Computed values

GaAs grown in a hydrogen ambient (10^−4 bar, 770 °C, anion share 0.37) with Mg at a doping level of 10^17.3 cm⁻³ and given a post-growth anneal at 600 °C / VASP (PBEsol) (remark: in holes, at the solubility limit) / log10 of the doping limit per cubic centimeter: 19.45
rhombohedral FrSbO₃(0001) surface in R3̄ / DD-RSH-CAM, with the vacuum from r2SCAN+rVV10 / IP (DD-RSH-CAM): 6.02 eV / depth of the DD-RSH-CAM conduction band minimum below the vacuum level: -0.41 eV
rhombohedral Ca₂BiI in R3̄m, Ca-site Na / the study of a defect (r2SCAN+rVV10, against HSE06's band edges) / defect formation energy at mid-gap under the most favorable growth conditions: 0.35 eV
TlPb2O2Br in P4mm, (110) surface / r2SCAN+rVV10 / electron affinity χ from a semilocal functional: 3.00 eV / ionisation potential from a semi-local functional: 4.49 eV
YTiO3I in C2/m / HSE06 / calculated minimum vertical gap between the valence and conduction bands: 3.05 eV
LaRh3B2 in P6/mmm, (10-12) surface / r²SCAN / WF: 3.52 eV
hexagonal Mg₂Ga in P6̄2c / r²SCAN / net magnetization: 0.00 Bohr magnetons per atom
monoclinic Ca₃Ti₂Ta₂N₈ in C2/m / r²SCAN / net magnetization: 0.00 Bohr magnetons per atom
cubic WSeBr in F4̄3m / HSE06 / calculated minimum vertical gap between the valence and conduction bands: 1.83 eV
cubic lithium oxide (Li₂O) in Fm3̄m / HSE06, on the structure from r2SCAN, of the electrons alone / HSE06 refractive index: 1.640 / birefringence at the HSE06 level: 0.000 [measured: refractive index = 1.644 (antifluorite (C1), at 589 nm)]
CF₃-functionalized Si(111) surface / PBEsol / grafting energy E_graft: 1.42 eV per site
In2Ge3Te3O18 in P-3c1 / r²SCAN / calculated energy band gap: 2.44 eV
orthorhombic lead bromochloride (PbBrCl) in Pnma / r2SCAN+rVV10 / density ρ: 6.58 g/cm3 / energy above the convex hull of competing phases: -18 meV per atom / energy of cohesion: 3.24 eV per atom
tetragonal CsPt₅GaPb₂(001) surface in P4/mmm, another cut / r2SCAN+rVV10 / surface formation energy: 0.67 J m-2
hBN with C on B(0,0) B(1,0) B(2,0) N(-1,-1) N(0,0) N(1,-1) at (−1, −1)% strain / our DFT code (HSE06) / ZPL position: 1.942 eV / electron–phonon coupling strength (Huang–Rhys factor S): 2.53 / excited-to-ground-state difference in static dipole moment (Δμ): 16.9 D / triplet-state energy: 1.41 eV
PdCd in P4/mmm, (100) surface / PBE / WF: 4.03 eV
+0.9% strained MOF Mg(pyz)2NbOF₅ / r2SCAN-D4 geometry with van der Waals radii / pore-limiting diameter: 3.53 angstrom
orthorhombic CsPaO₃ in Cmmm / r2SCAN+rVV10 / energy above the convex hull of competing phases: 29 meV per atom
hexagonal AcPdP in P6₃/mmc / r²SCAN / density ρ: 8.84 g/cm3 / energy above the convex hull of competing phases: -57 meV per atom / energy of cohesion: 5.06 eV per atom / N(EF): 0.12 per eV per atom
CuGaSe₂:Cd ([Cd] = 10^16.2 cm⁻³, growth temperature 525 °C, anion share 1, Cu share 1) / our DFT code (r2SCAN) / acceptor level EA: 0.0408 eV / base-10 logarithm of the compensating charge per cubic centimeter: 18.09
tetragonal LiTiO₂ in I4₁/amd / PBE / E_f: -2.63 eV per atom
orthorhombic K₂Ag₂ZrTe₄ in C222 / r2SCAN+rVV10 / E_f: -0.86 eV per atom
LaGeI in R-3m / vdW-DF-cx / exfoliation energy (E_exf): 14.2 meV/Å^2
ballistically displaced Tl in GaSb subjected to +2.2% strain / PBEsol / Frenkel defect energy: 2.86 eV
AlSb containing 10^18.7 Ge atoms/cm³, grown at 900 °C and anion richness 0.4 (0 = anion-poor, 1 = anion-rich) / our DFT code (r2SCAN) / log10 hole carrier concentration (cm-3): 18.70 / thermodynamic supersaturation: -0.622 eV
NiGeSb in P21/c, (100) surface / learned potential, on a structure that it relaxed and DFT didn't / ΔE_ads of H* (MLFF energy, MLFF-optimised geometry): -0.04 eV / E_ads(CO) from MLIP relaxation: -0.95 eV / MLP-predicted Ead of H minus that of CO on the MLP-relaxed structure: 0.91 eV
GaAs–40% GaSb solid solution with 10^18.85 cm⁻³ Be doping, grown at 500 °C (anion share 0.5) / HSE (33% exact exchange) defect energies in mass action / log10 hole carrier concentration (cm-3): 18.85 / thermodynamic supersaturation: -0.165 eV
hexagonal HfIr₃B₄ in P6₃/m, H interstitial defect / r²SCAN / binding energy (BE) of one additional H atom: -1.63 eV / relaxation volume of one H interstitial: 7.9 Å^3 / change in total magnetization of the cell upon insertion of one H atom: 0.00 μB
alpha-YSF in P4/nmm, (001) surface / r²SCAN / surface formation energy: 0.52 J m-2
CsCl-type LaZn in Pm3̄m / PBE / net magnetization: 0.00 Bohr magnetons per atom
BaScSb in I4/mmm / a learned potential, on slabs that it relaxed and DFT didn't / average surface energy of the equilibrium crystal shape from slabs relaxed with a machine-learned potential rather than DFT: 0.54 J m-2 / surface area share of the dominant form in the equilibrium morphology (slabs relaxed by ML potential, not DFT): 52 % / Wulff shape flatness (MLIP-relaxed slabs, no DFT relaxation): 2.42 / elongation of the equilibrium crystal shape from slabs relaxed with a machine-learned potential rather than DFT: 1 / sphericity Ψ of the Wulff construction from slabs optimized with a machine-learned interatomic potential and not with DFT: 0.80
monoclinic indium titanate (In₂TiO₅) in C2/m / a hybrid's calculation of manganese's light (HSE06 ΔSCF on r2SCAN+U's structure, scaled to measurement) / photon energy of the ²E_g → ⁴A_2g line of tetravalent manganese: 1.83 eV